Li2CdSnS4 [Pmn2_1] was studied in DFT-PBE (remark: doubtful: it includes the strain energy of another functional's geometry), where its formation energy equals -0.86 eV/atom.

Within DFT-PBE, the (110) surface of LiBiI4 [Imma] (6.3 Å film) is found to have an ionization potential of 6.31 eV.

As substituting for C (next to 1 Hf and 3 Si) in HfSiC2 [R3m] (1 in 14) was studied in DFT-PBE (remark: doubtful: it includes the strain energy of another functional's geometry), where its substitution energy equals -0.44 eV.

Within DFT-r2SCAN, the (001) surface plane of diamond-cubic Ge (8.5-Å-thick slab passivated with hydrogen) is found to have an ionization potential of 4.94 eV.

ordered Al0.375Ga0.625Te0.25Se0.25S0.5 [P1] was studied in DFT (LDA), where its hole mass (harmonic mean over directions) equals 0.711 m_e and its energy of mixing from Al4TeSeS2 and Ga4TeSeS2 in the Pm structure equals -21.67 meV/atom.

Within r²SCAN+rVV10, a neutral C interstitial in Si4C3Ge [Amm2] (48-atom cell, from the pure elements) (remark: doubtful: it includes the strain energy of another functional's geometry) is found to have a formation energy of 1.96 eV.

ordered AlP0.25Sb0.25As0.5 [Cm] was studied in r²SCAN+D3(BJ), where its volume equals 23.5 Å³/atom.

The (11-20) surface of La3YO6 [P3m1] (3.8 Å film) was studied in r²SCAN+rVV10, where its computed band gap equals 3.17 eV.

Within DFT-r2SCAN, the (001) surface plane of MoSi2-type Au2Al (film thickness 8.7 Å) is found to have a density of states within about 0.2 eV of the Fermi level of 0.319 states/eV per atom.

A film, in (010) orientation, of Cu2Al3 (approximately 9 Å thick, {331} in cubic notation, with magnesium replacing the outermost aluminum) was studied in RPBE, where its work function equals 3.60 eV.

AgW [Pm-3m] was studied in DFT-PBEsol, where its density equals 15.12 g/cm³, its mean distance to the nearest neighbour equals 2.751 Å, its mean distance from W to its 8 nearest neighbours equals 2.751 Å and its mean distance from Ag to its 8 nearest neighbours equals 2.751 Å.

Within DFT-r2SCAN, rock-salt ThN [Fm-3m] is found to have a formation energy of -1.74 eV/atom. Experimentally, it has a formation enthalpy of -391.2 kJ/mol (298 K).

Within optB86b-vdW, a (0001) film of Mg3Cd (about 10 Å thick) is found to have a work function of 4.02 eV.

The (100) surface plane of LaNi2P2 [I4/mmm] (film thickness 5.9 Å) was studied in DFT (LDA), where its work function equals 4.04 eV.

A two-dimensional structure of WMo2S3Se3 [Cm] (2-layer) was studied in DFT-PBE (remark: doubtful), where its electron affinity equals 3.79 eV.

The (110) surface plane of PtNiCu2 [Pmm2] (film thickness 8.5 Å) was studied in DFT-PBE (remark: doubtful: it includes the strain energy of another functional's geometry), where its surface energy equals 1.73 J/m2.

A Ga atom occupying a Si lattice site (site 3 of 4) in ordered Sn0.2Si0.8C [P3m1] (1-in-12 replacement) was studied in DFT-PBEsol, where its lattice constant a equals 3.180 Å, its lattice constant c equals 13.15 Å, its mean distance from the doped site to its 4 nearest neighbours equals 2.042 Å and its change in volume per atom equals 0.964 %.

YSc2N3 [P4/mmm] was studied in MACE-MPA-0 (machine-learned potential), where its shear modulus (Hill average) equals 147.9 GPa, its Young's modulus (Hill average) equals 351.3 GPa, its elastic constant C11 equals 387.1 GPa, its elastic constant C12 equals 75.58 GPa, its elastic constant C13 equals 96.39 GPa and its elastic constant C33 equals 377.1 GPa.

Within WC, the (110) surface plane of WMoN [I4_1md] (film thickness 6.0 Å) (remark: doubtful: it includes the strain energy of another functional's geometry) is found to have a surface energy of 3.01 J/m2.

Within DFT (LDA), the (001) surface of LiAlO2 [P41212] (7.8 Å film) is found to have a computed smallest direct gap of 3.745 eV.

Within MEAM (force field), CuPd3 [Pm-3m] is found to have a bulk modulus of 185 GPa.

The (11-20) surface of TiCuAl3 [P3m1] (4.2 Å film) was studied in EAM (force field), where its surface energy equals 1.01 J/m2.

The (10-10) surface plane of wurtzite InAs [P6_3mc] (film thickness 11.2 Å) was studied in PET-OMAD-S+D3(BJ) (machine-learned potential), where its surface energy equals 0.71 J/m2. Measurements on InAs (F-43m) find a surface energy of 0.43 J/m² (single crystal, (110) face, indentation).

Within PBEsol+D3, the (010) surface plane of LiCaN [Pnma] (film thickness 7.3 Å) is found to have an ionization potential of 3.07 eV.

Within r²SCAN+D4, the (10-10) surface plane of WZ AlAs (film thickness 6.9 Å) (remark: doubtful: it includes the strain energy of another functional's geometry) is found to have a surface energy of 0.85 J/m2.

Within PBE0@PBE, the (110) surface plane of ordered RbCl0.5Br0.5 [P4/mmm] (film thickness 14.5 Å) is found to have an electron affinity of 0.92 eV.

Within PET-OMat-S (machine-learned potential), a neutral S vacancy (next to 1 Ga and 3 Li) in LiGaS2 [Pmn21] (32-atom cell, from the pure elements) is found to have a formation energy of 1.53 eV.

The (100) surface plane of Pd2Ni5 [C2/m] (film thickness 8.3 Å) was studied in DFT (LDA), where its work function equals 5.19 eV.

The (010) surface plane of Hg2ZnTe3 [Imm2] (film thickness 13.3 Å) was studied in DFT-HSE06, where its ionization potential equals 5.40 eV.

Within HSE06@PBE, the (110) surface plane of fluorite CdF2 [Fm-3m] (film thickness 5.6 Å) is found to have a computed smallest direct gap of 5.226 eV. Experiment gives bulk CdF2 (Fm-3m) a smallest direct gap of 8.7 eV.

Al2GaAs3 [Cc] was studied in LAK (remark: doubtful: it includes the strain energy of another functional's geometry), where its formation energy equals -0.54 eV/atom.

The (11-20) surface of SnSi3 [R3m] (6.1 Å film, hydrogen-capped) was studied in HSEsol, where its electron affinity equals 3.20 eV.